| Formula | Space group | System | Theory | Remark | Result | expt. |
|---|---|---|---|---|---|---|
| Hf4Fe4Cu2Rh2AlIn3 | Fmm2, No. 42 | +1% biaxial strain in the (001) plane | HSE06 | doubtful | total magnetic moment per atom 0.3 μ_B/atom | - |
| ZrSnSSe3 | Cm, No. 8 | +1.6% biaxial strain in the (100) plane | r2SCAN+D3(BJ)-ATM | - | atomic volume 26 Å^3/atom | - |
| ThSi2-type yttrium disilicide | I41/amd, No. 141 | +3.6% biaxial strain in the (001) plane | r2SCAN | - | a 4.120 Å; cell length c 13.66 Å; ρ 4.155 g/cm^3; mean nearest-neighbor separation 2.564 Å; distance from silicon to the closest atom in its first coordination shell 2.318 Å; maximum first-shell Si–neighbour separation r_max 2.334 Å | unstrained YSi2 (alpha-ThSi2 type, I41/amd): a = 4.04, c = 13.42 Å; unstrained YSi2 (tetragonal, I41/amd): density 4.39 g/cm³ (theoretical density) |
| Sn | Pm-3m | - | PBEsol | - | bulk modulus K 54 GPa | Sn (β, I41/amd): bulk modulus 58.2 GPa (293 K) |
| TaPt3Se8 | C2/m, No. 12 | at 6 GPa | HSE06+D3(BJ) | - | atomic volume 19 Å^3/atom | - |
| Mn2Ir4TlAl | P4/mmm, No. 123 | - | rVV10 | not the ground state; doubtful | magnetocrystalline anisotropy per atom (positive favours an easy axis over an easy plane) 0.251 meV/atom; K_MCA (> 0 for an easy axis) 2.635 MJ/m³ | - |
| TaW4Mo5 | P4/mmm | - | HSE06 | doubtful: it includes the strain energy of another functional's geometry | formation enthalpy -0.1 eV atom⁻¹ | - |
| B4N2PSb | Cm, No. 8 | - | r2SCAN+rVV10 | - | ρ 4.081 g/cm^3; mean nearest-neighbor separation 1.643 Å; a 13.24 Å; lattice constant b 2.678 Å; cell length c 5.344 Å; angle between the a and c axes of the conventional cell 105.9 ° | - |
| Ba3PSb | Pmmn, No. 59 | - | PBEsol | - | optical transition energy (median) 2.644 eV | - |
| C10H8N2S2 | P21/c | at 4.5 GPa | r2SCAN+rVV10 | - | atomic volume 9 Å^3/atom | C10H8N2S2 (P21/c) at ambient pressure: volume 10.94 Å³/atom (153 K, diffraction) |
| Mg2Sc6O | Fm-3m | at 4.5 GPa | r2SCAN | - | atomic volume 20 Å^3/atom | - |
| K3RbCdP2 | R3m, No. 160 | - | rSCAN | - | electron effective mass m* 0.28 mₑ | - |
| ScZr8 | P6/mmm | - | MACE-MPA-0 (machine-learned potential) | - | elastic stiffness constant C44 34.71 GPa; ν_H 0.300; longitudinal sound speed in the polycrystalline material 4.861 km/s; polycrystalline shear wave velocity 2.596 km/s; Debye temperature (elastic) 302.9 K | - |
| Ag5Al | Cmmm | - | HSE06 | - | atomic volume 17 Å^3/atom | - |
| Ti2Mo8AlNi | P-1, No. 2 | - | r2SCAN+rVV10 | - | computed VBM–CBM gap 0.0 eV | - |
| CdSnBi2 | P4/mmm, No. 123 | - | PET-OMat-S (machine-learned potential) | without LO-TO splitting | highest optical phonon frequency at Γ 74 cm^-1 | - |
| NbMoN2 | R-3m, No. 166 | at 12 GPa | r2SCAN+rVV10 | - | density of states within about 0.2 eV of the Fermi energy 0.637 states/eV per atom; mean Fermi speed 5.496 10⁵ m/s | - |
| Sn3Ge2Si3 | P3m1 | at 2 GPa | r2SCAN | - | atomic volume 25 Å^3/atom | - |
| Ru3Pt | Imm2 | - | r2SCAN+SOC | - | density of states within about 0.2 eV of the Fermi energy 1.043 states/eV per atom; mean Fermi speed 3.866 10⁵ m/s | - |
| Mn2Mo3Pt2Ni3 | P4/mmm | on the lattice of Mn2Fe3Pt2Ni3 | r2SCAN | doubtful | polycrystalline shear wave velocity 2.839 km/s; Debye temperature (elastic) 406.1 K | - |
| HgCd2S2Se | R3m, No. 160 | - | HSE06 | - | ρ 5.858 g/cm^3; mean nearest-neighbor separation 2.577 Å; a 4.237 Å; cell length c 31.10 Å; mean bond length between the Cd site and its 4 nearest neighbours 2.581 Å | - |
| Nb3WFe2 | P4/mmm, No. 123 | spins alternating (100) planes | vdW-DF-cx | doubtful: it includes the strain energy of another functional's geometry | energy relative to the ferromagnetically initialized state 9.59 meV per Fe atom | - |
| PbAs2O6 | P-31m, No. 162 | on the lattice of PbV2O6 | HSE06 | - | computed VBM–CBM gap 3.4 eV | - |
| MgCdZn4O6 | P3m1 | - | HSE06 | - | computed minimum direct band gap 1.779 eV; hole effective mass (harmonic mean over directions) 1.029 mₑ | - |
| Mg3MnO4 | Cmmm | - | r2SCAN+rVV10 | doubtful | hole effective mass (harmonic mean over directions) 2.834 mₑ | - |
| Sc5Fe4Pd | P4/mmm, No. 123 | - | MACE-MPA-0 (machine-learned potential) | doubtful: it relaxed to a cell whose proportions differ from the given one's by over 8% | formation enthalpy -0.2 eV atom⁻¹ | - |
| GeRhF6 | R-3, No. 148 | - | LDA | - | density of states within about 0.2 eV of the Fermi energy 0.436 states/eV per atom; spin polarization ratio near the Fermi energy 76.38 %; max. atomic spin moment m_s 0.781 μB | - |
| C6H16O14 | P-1 | at 2 GPa | r2SCAN | - | electron effective mass m* 0.68 mₑ | - |
| SrCaTe4 | P4/nbm, No. 125 | +1.6% uniaxial strain along [110] | PBEsol | - | atomic volume 32 Å^3/atom | - |
| In8Bi2AsP3 | Pm | - | optB88-vdW | - | computed VBM–CBM gap 0.0 eV | - |
| C6H12O6Re2S2 | P-1 | at 8 GPa | HSE06 | - | electron effective mass m* 2.04 mₑ | - |
| Lu4SbSe3 | I4/mmm, No. 139 | - | LDA | - | density of states within about 0.2 eV of the Fermi energy 0.455 states/eV per atom | - |